First-principles data

compound & symmetry & system & functional & remark & theoretical E$_{gap}$ [eV] & lab value \\
\hline
Cu6PbWSe8 & F-43m & - & HSE06 hybrid DFT & - & 0.15 & - \\
orthorhombic Pb$_2$CdS$_3$ & Immm & - & DFT (PBEsol) & - & 0.37 & - \\
Nb3Au2 & I4/mmm & +0.5% biaxial strain in the (001) plane & SCAN & - & 0.00 & - \\
KNbO3 & Amm2 & - & HSE06 hybrid DFT & doubtful: a reported test of magnetic order or of stability may not show what is said of it & 3.58 & - \\
tetragonal Mg$_2$GaO$_4$ & I4/mmm & - & optPBE-vdW & - & 0.00 & - \\
monoclinic BeCuGaTe$_3$ & Cc & - & DFT-LDA & - & 0.76 & - \\
α-MoO3 & Pnma & +1.6% biaxial strain in the (100) plane, other dimensions held & vdW-DF-C09 & - & 2.03 & unstrained MoO3 (orthorhombic layered, Pnma): band gap 3.0 eV \\
tetragonal FeCo$_2$Ge & P4/mmm & +0.8% isotropic strain within the (001) plane & DFT (PBEsol) & - & 0.00 & - \\
AgZnBi & C2/m & - & HISS & - & 0.00 & - \\
MnCo2Ge & Fm-3m & -0.8% biaxial strain in the (001) plane & HSE06 hybrid DFT & - & 0.00 & unstrained MnCo2Ge (L21 Heusler, Fm-3m): band gap 0 eV (metallic, no gap) \\
orthorhombic CsErCdTe$_3$ & Cmcm & -0.75% uniaxial strain parallel to [001] & HSE06 hybrid DFT & doubtful & 2.05 & - \\
trigonal Ga$_6$P$_2$AsSb$_3$ & P3m1 & -1% isotropic strain within the (0001) plane & MS-B86bl & - & 0.00 & - \\
monoclinic PdSnTeSe$_3$ & P2$_1$ & +2% uniaxial strain parallel to [010] & HSE06 hybrid DFT & - & 0.34 & - \\
Li3SbS3 & R-3 & -1% biaxial strain in the (0001) plane & DFT (PBEsol) & - & 1.97 & - \\
tetragonal bismuth titanate & - & - & rev-vdW-DF2 & - & 1.65 & Bi4Ti3O12 (orthorhombic layered perovskite (Aurivillius), Aea2): band gap 3.33 eV (powder, UV-vis diffuse reflectance spectroscopy) \\
Sr2Au3Ag4 & Fmmm & +1.5% uniaxial strain along [001], other dimensions held & r2SCAN meta-GGA & - & 0.00 & - \\
Ce2NiRh5B2 & I4/mmm & - & optPBE-vdW & - & 0.00 & - \\
CdTiO3 & Pnma & - & GW (G0W0@HSE06) & - & 3.86 & band gap 2.8 eV (powder, diffuse reflectance) \\
FeVSb2O8F2 & P-1 & on the lattice of FeVP2O8F2 & HSE06 hybrid DFT & - & 1.02 & - \\
Lu2AsSb & R-3m & on the lattice of Y2AsSb & HSE06 hybrid DFT & - & 0.00 & - \\
triclinic C$_{10}$H$_6$S$_2$ & P-1 & under 1.5 GPa & r2SCANh & - & 3.12 & - \\
monoclinic Ge$_{10}$Sn$_3$SiC$_2$ & Cm & +3.6% uniaxial strain parallel to [010] & r2SCAN meta-GGA & - & 0.00 & - \\
PtNi7 & P-6m2 & +0.5% uniaxial strain along [11-20] & PBEsol+DMFT & - & 0.00 & - \\
hexagonal Y$_3$PdNiCuSi$_3$ & P-6 & +2.4% isotropic strain within the (0001) plane & DFT-LDA & - & 0.00 & - \\